CoSn<sub>3</sub> (Cmce, No. 64) by LDA -> net spin moment 0.0 Bohr magnetons per atom
ZrNbN<sub>2</sub> (P4/mmm, No. 123) by r2SCAN -> modulus of rigidity (G) 150 GPa, tensile modulus 383 GPa
ZrNi2Rh (P4/mmm), (111) surface by r2SCAN -> surface energy 2.2 J m⁻²
TiCuIn (Cmcm, No. 63) by r2SCAN (remark: the magnetic order is undecided) -> net spin moment 0.0 Bohr magnetons per atom
clinopyroxene-type LiVO<sub>3</sub> by r2SCAN -> D<sub>calc</sub> 3.03 g cm⁻³, signed distance to the hull of all other phases (positive above) -4 meV per atom, cohesive energy 5.48 eV/atom [experimental value: density = 3.0005 g/cm³ (monoclinic)]
HfTaGe (Pnma, No. 62) by r²SCAN+rVV10 -> E<sub>f</sub> -0.7 eV/atom
Hg<sub>3</sub>W<sub>2</sub>O<sub>9</sub> (P2<sub>1</sub>/m, No. 11) by HSE06 -> clamped-ion dielectric permittivity ε(∞) 3.00, min. optical phonon freq. (Γ point) 10 cm⁻¹, frequency of the highest optical mode at the Γ point (LO–TO splitting included) 1021 cm⁻¹
orthorhombic Sb2Se3 (Pnma) by DD-r²SCANH with spin-orbit coupling -> DD-r2SCANH minimum direct gap minus fundamental gap 0.03 eV
LiAlGeS4 (I-4) by r²SCAN+rVV10 -> E<sub>f</sub> -1.0 eV/atom
Ba7Sr8PrO16 (R-3m) by r²SCAN0 (remark: 4f moments left out) -> net spin moment 0.0 Bohr magnetons per atom
Heusler Co<sub>2</sub>MnGa (Fm-3m, No. 225) by the study of a magnetic slab (r²SCAN) -> surface enhancement of the magnetic moment of the most magnetic element 0.50 Bohr magnetons
alpha-cristobalite SiO<sub>2</sub> by r²SCAN+rVV10 -> modulus of rigidity (G) 42 GPa, tensile modulus 71 GPa [experimental value: shear modulus = 39.1 GPa (α-cristobalite, 298 K, Voigt-Reuss-Hill average), Young's modulus = 65 GPa (low cristobalite, 296 K)]
BaSi<sub>4</sub>O<sub>9</sub> (P321, No. 150), fluorine in an interstitial position by r²SCAN, against HSE06's band edges -> distance of the deepest charge transition level from the closer band edge 1.65 eV, acceptor level above the VBM 1.65 eV
SrSm<sub>2</sub>FeS<sub>5</sub> (I4/mcm, No. 140), (1 1 2) face by r2SCAN -> surface energy 0.6 J m⁻²
Ba<sub>6</sub>Y<sub>2</sub>Al<sub>4</sub>O<sub>15</sub> (P2/c, No. 13), (0 1 3) face by the study of adsorption in HSE06 (starting from r²SCAN's structures) -> hybrid-DFT (HSE06) adsorption energy for *F -0.882 eV
ScMoO2 (C2/c) by r²SCAN+U+rVV10 -> B<sub>0</sub> 145 GPa
TaMn<sub>2</sub> (P6<sub>3</sub>/mmc, No. 194), (10-12) face by r2SCAN -> surface energy 2.8 J m⁻²
Sc2GeSe (R-3m), neutral Se vacancy by r²SCAN+rVV10 -> vacancy-induced change in total magnetic moment 1.02 Bohr magnetons
LaY<sub>3</sub>O<sub>6</sub> (Ia-3, No. 206), (1 1 1) face by r2SCAN -> ionization potential 5.3 eV
Ca3Al3NbSi2O14 (P321) by derived from a search for surface states (r²SCAN) -> bulk bandgap retention at the surface with a semilocal functional 75 %
Ag<sub>2</sub>MgSiS<sub>4</sub> (I-42m, No. 121) by HSE06 -> E<sub>f</sub> -0.8 eV/atom
Pb<sub>4</sub>Zr<sub>3</sub>TiO<sub>12</sub> (I4mm, No. 107), oxygen self-interstitial by r²SCAN, against HSE06's band edges -> acceptor level above the VBM 1.30 eV, distance of the deepest charge transition level from the closer band edge 1.30 eV
Ga<sub>4</sub>Sb<sub>3</sub>As (I-42m, No. 121), aluminum in an interstitial position by a hydrogen-like model (on r²SCAN+rVV10's band mass) (remark: a hydrogen-like estimate) -> depth of the donor charge transition level from the CBM 0.00 eV, distance of the deepest charge transition level from the closer band edge 0.00 eV
Ti<sub>4</sub>Zn<sub>3</sub>Al (Pmmm, No. 47) by r²SCAN+rVV10 -> elongation of the crystal's equilibrium form 1.12, flatness of the equilibrium crystal habit 1.007, area-weighted mean surface energy from the Wulff construction 2.11 J m⁻², E<sub>form</sub> (5 nm NP) -0.053 eV/atom, Wadell sphericity of the Wulff polyhedron 0.94
Mg<sub>8</sub>Zn<sub>3</sub>SnTe<sub>12</sub> (P1, No. 1) by DD-r²SCANH with spin-orbit coupling -> computed electronic band gap 2.2 eV
Bi3Te2Se2 (C2/m), (11-3) surface by r²SCAN+rVV10 -> surface energy 0.3 J m⁻²
CdSb<sub>2</sub> (P-3m1, No. 164) by HSE06 -> computed electronic band gap 0.0 eV
CuSn<sub>2</sub>As<sub>3</sub> (Cc, No. 9), (0 1 0) face by r2SCAN (remark: on (010), C next to As, O to As and Sn) -> E<sub>a</sub>(CO<sub>2</sub>* dissociation, r2SCAN) 1.85 eV, ΔE‡_diss from CO<sub>2</sub>(g) (r²SCAN) 1.697 eV, r2SCAN energy of CO<sub>2</sub> fragments coadsorbed on neighboring sites 1.58 eV, TS energy for CO<sub>2</sub> bond scission calculated with the r2SCAN meta-GGA 1.70 eV
Ba2Ga2Ti4O13 (C2/m) by r²SCAN+U -> modulus of rigidity (G) 70 GPa, tensile modulus 181 GPa
Sr2LaO3 (Immm) by r2SCAN -> cell volume per atom 17 Å3/atom
BaAu<sub>5</sub> (P6/mmm, No. 191), compare: mixture by LDA -> V<sub>LDA</sub> 20.74 Å3/atom, E<sub>f</sub> (LDA) -0.452 eV/atom [experimental value: volume = 21.23 Å³/atom (diffraction)]
Zr<sub>6</sub>FeTe<sub>2</sub> (P-62m, No. 189) by r2SCAN -> net spin moment 0.1 Bohr magnetons per atom